| compound | space group | system | method | remark | result | lab value |
|---|---|---|---|---|---|---|
| BaSrPb<sub>2</sub>O<sub>6</sub> | Pmc2<sub>1</sub>, orthorhombic | (100)-oriented surface | r²SCAN | - | surface formation energy 0.9 J/m2 | - |
| Ru<sub>3</sub>ZnSi<sub>2</sub> | P-3m1, trigonal | - | r²SCAN | - | ΔH<sub>f</sub> -0.5 eV/atom | - |
| Hf<sub>2</sub>FeAl<sub>3</sub> | R-3m, rhombohedral | - | r2SCAN+DMFT at 600 K with a fixed double counting | - | daylight transmittance of a 10 nm film of the metal from dynamical mean-field theory 23 %; paramagnetic gap from the DMFT optics calculation 0.0 eV; optical spectral weight ratio SW_DMFT/SW_band (0.5 eV cutoff) 89 %; α<sub>DMFT</sub>(λ = 5000 nm) 30.5 per μm; R(5000 nm) from DMFT 87 %; share of incident solar energy absorbed by a flat surface in DMFT 43.3 % | - |
| Ti3Ru4Si | Im-3m | - | r2SCAN, from the Fermi surface | - | ⟨ω<sub>p</sub>⟩ 3.10 eV | - |
| SrCaSn | Pnma, orthorhombic | - | r²SCAN | - | atomic volume 35 Å3/atom | volume 35.12 Å³/atom (diffraction) |
| 2H-BaNiO3 | P63/mmc | - | r²SCAN | - | mass density 6.13 g/cm3; formation energy with respect to competing phases -106 meV/atom; cohesive energy per atom 5.00 eV/atom | - |
| Ba<sub>2</sub>Ca<sub>2</sub>Sb<sub>2</sub>S | I4/mmm, tetragonal | - | HSE | - | calculated band gap 1.1 eV | - |
| InSbSe4 | P2/m | - | r2SCAN+rVV10 | - | shear modulus of elasticity 18 GPa; Young's modulus 45 GPa | - |
| Sr2InTaO6 | P21/c | - | HSE | - | calculated band gap 5.9 eV | band gap 3.84 eV (powder, diffuse reflectance) |
| Cr<sub>3</sub>O<sub>8</sub> | C2/m, monoclinic | - | r2SCAN+U+rVV10 | - | ΔH<sub>f</sub> -1.6 eV/atom | - |
| Ba<sub>2</sub>PrInSe<sub>5</sub> | Cmc2<sub>1</sub>, orthorhombic | - | r2SCAN+rVV10 | 4f moments left out | net spin moment 0.0 μ_B/atom | - |
| IrBi3 | Pnma, orthorhombic | - | DFT-LDA | - | mass density 12.93 g/cm3; density of states at the Fermi energy 0.52 per eV per atom | - |
| bcc Sb | - | (321)-oriented surface | r2SCAN+rVV10 | perhaps lowered by a distortion | surface formation energy 0.2 J/m2 | - |
| Ba4CeMn3O12 | R-3m | - | r2SCAN+U | - | ΔH<sub>f</sub> -2.8 eV/atom | - |
| V2Mn3Al | P-3m1 | - | r²SCAN | - | largest atomic magnetic moment 3.02 μ_B; magnetic polarization J 0.59 T; absolute value of the spin polarization at E<sub>F</sub> 57 % | - |
| Ti<sub>4</sub>CrGe<sub>3</sub> | I4/mcm, tetragonal | - | r²SCAN | - | shear modulus of elasticity 85 GPa; Young's modulus 211 GPa | - |
| Fe<sub>19</sub>Si<sub>12</sub>O<sub>48</sub> | P-1, triclinic | - | r2SCAN+U | - | shear modulus of elasticity 65 GPa; Young's modulus 168 GPa | - |
| CuAlSnS<sub>4</sub> | Imma, orthorhombic | - | perturbation theory (r2SCAN) | - | optical dielectric constant (AMSET input) 8.1 | - |
| In5P3S3 | Pmm2 | - | r²SCAN | - | phononic thermal conductivity κ<sub>ph</sub> parallel to the crystallographic a axis at 300 K from the BTE at the r2SCAN level 10.40 W m-1 K-1; κ<sub>L</sub> along b at 300 K (r2SCAN, phonon BTE) 4.13 W m-1 K-1; phonon thermal conductivity along the c axis at 300 K from r2SCAN Boltzmann transport calculations 6.26 W m-1 K-1; phonon MFP at 50% of cumulative κ<sub>L</sub> at 300 K from the Boltzmann transport equation with r2SCAN 85.6 nm; Tr(κ<sub>L</sub>)/3 of the isotopically pure material at 300 K (BTE, r2SCAN functional) 6.95 W m-1 K-1; proportion of heat-carrying phonon scattering due to four-phonon interactions in an r2SCAN BTE calculation at 300 K 28.4 % | - |
| CsDyBeTe<sub>3</sub> | Cmcm, orthorhombic | - | HSE | 4f levels left out | calculated minimum vertical gap between the valence and conduction bands 2.06 eV; calculated band gap in the presence of spin-orbit coupling 1.73 eV | - |
| AlTi<sub>2</sub>O<sub>5</sub> | C2/m, monoclinic | no spin | r²SCAN | - | ΔH<sub>f</sub> -3.2 eV/atom | - |
| rocksalt BaTe | Fm-3m, cubic | - | Boltzmann equation in the hybrid HSE06 | - | HSE06 BTE fraction of phonon thermal conductivity arising from intermode tunneling at 300 K 0.61 %; ratio of maximum to minimum directional lattice thermal conductivity at 300 K from the Boltzmann transport equation with HSE06 1.00; smallest principal value of the lattice thermal conductivity tensor at 300 K (HSE06) 7.40 W m-1 K-1; phonon ⟨Γ/ω⟩ at 300 K (HSE06, BTE) 1.08 %; HSE06-BTE ⟨κ<sub>l</sub>⟩ at 300 K 7.39 W m-1 K-1 | - |
| YZrPt<sub>6</sub> | P4/mmm, tetragonal | - | r²SCAN | - | atomic volume 17 Å3/atom | - |
| La<sub>4</sub>As<sub>3</sub>S | Cmmm, orthorhombic | - | r2SCAN+rVV10 | - | ΔH<sub>f</sub> -2.0 eV/atom | - |
| Zr<sub>5</sub>Cu<sub>6</sub> | Cmmm, orthorhombic | (081)-oriented surface | r²SCAN | - | WF 4.0 eV | - |
| HgSnAs<sub>2</sub> | I-42d, tetragonal | temperature: 300, mass of: Hg, mass: 112.4 | Boltzmann equation in r2SCAN+rVV10, with Hg's mass set to 112.4 | without scattering by electrons | b-direction κ<sub>ph</sub> at 300 K from the Peierls–Boltzmann equation at the r²SCAN level, with one element assigned a different atomic mass 1.57 W m-1 K-1; κ<sub>L</sub> along c at 300 K (r2SCAN BTE, mass of one atomic species changed) 1.49 W m-1 K-1 | - |
| Na2HgS2 | P21/c | (011) surface | r2SCAN+rVV10 | - | surface formation energy 0.4 J/m2 | - |
| SrMnAsF | P4/nmm, tetragonal | - | r²SCAN | - | bulk modulus B<sub>0</sub> 58 GPa | - |
| Rb<sub>2</sub>TeO<sub>3</sub> | P-3, trigonal | - | Boltzmann equation in r2SCAN | - | average phonon broadening relative to mode frequency at 300 K from the BTE with the r2SCAN functional 18.58 % | - |
| MgZrRh | P4/nmm, tetragonal | - | r²SCAN | - | net spin moment 0.0 μ_B/atom | - |
| Y<sub>2</sub>Zn<sub>15</sub>Ga<sub>2</sub> | R-3m, rhombohedral | - | r²SCAN | - | atomic volume 16 Å3/atom | - |
| K2NiF4-type Ba<sub>2</sub>SnO<sub>4</sub> | - | - | r2SCANh | - | atomic volume 16 Å3/atom | volume 16.17 Å³/atom (diffraction) |